Calculated properties

Formula & Symmetry & experiment & Theory & Result \\
\hline
K2P2O5 & P-1 & - & HSE06 & computed least direct gap 7.12 eV \\
barium antimonate & P-31m & - & HSE06 & computed least direct gap 4.94 eV \\
beta-gallium(II) sulfide & - & smallest direct gap 3.05 eV, density 3.86 g/cm³ (298 K) & HSE06 & computed least direct gap 3.10 eV; density 3.49 g/cm³; energy above competing phases -94 meV/atom \\
CdB21N21 & P3 & - & HSE06 & computed least direct gap 4.16 eV \\
bismuth trichloride & Pnma & - & HSE06 & computed least direct gap 4.46 eV \\
SnTiBa2O6 & Fm-3m & - & HSE06 & computed least direct gap 4.63 eV; density 6.72 g/cm³; energy above competing phases -2 meV/atom \\
AcLaO3 & P3m1 & - & HSE06 & computed least direct gap 5.39 eV \\
antimony sulfochloride & Pnma & - & HSE06 & computed least direct gap 2.52 eV; computed band gap with spin-orbit coupling 2.21 eV \\
AlBrCl & C2/m & - & r2SCAN+rVV10 & computed least direct gap 4.29 eV \\
magnesium dichromate & R-3 & - & HSE06 & computed least direct gap 4.00 eV \\
zinc dibromide & R-3m & - & HSE06 & computed least direct gap 4.66 eV \\
Mg2ZnTeO6 & P-1 & - & PBE0 & computed least direct gap 5.15 eV; density 5.02 g/cm³ \\
Sn3Hg2F14 & I4/m & - & HSE06 & computed least direct gap 3.27 eV \\
AuLuO2 & R-3m & - & HSE06 & computed least direct gap 3.52 eV \\
Si2H2Te & Cmcm & - & HSE06 & computed least direct gap 0.95 eV \\
Ac2NaCsO4 & P3m1 & - & PBEsol & computed least direct gap 3.02 eV \\
CaH4P2O8 & P-1 & density 2.546 g/cm³ (anhydrous) & PBE0 & computed least direct gap 8.56 eV; density 2.51 g/cm³ \\
Cs2HfO3 & Cmcm & - & HSE06 & computed least direct gap 4.65 eV \\
anti-Ruddlesden–Popper Ba4As2O & I4/mmm & - & r²SCAN & computed least direct gap 0.99 eV \\
Ca2Ge & Pnma & - & HSE06 & computed least direct gap 0.74 eV \\
Hg2As3Cl & C2/c & - & HSE06 & computed least direct gap 1.91 eV \\
ordered Hg0.25Zn0.75Te & P-43m & - & HSE06 & computed least direct gap 1.60 eV \\
strontium thorate & R3c & - & HSE06 & computed least direct gap 5.22 eV \\
Mg2GeO4 & Fd-3m & density 4.389 g/cm³ (spinel, single crystal, 298 K); Mg2GeO4 (spinel, Fd-3m): optical gap 5.1 eV (film, spectroscopic ellipsometry) & HSE06 & computed least direct gap 5.25 eV; density 4.39 g/cm³; energy above competing phases -14 meV/atom \\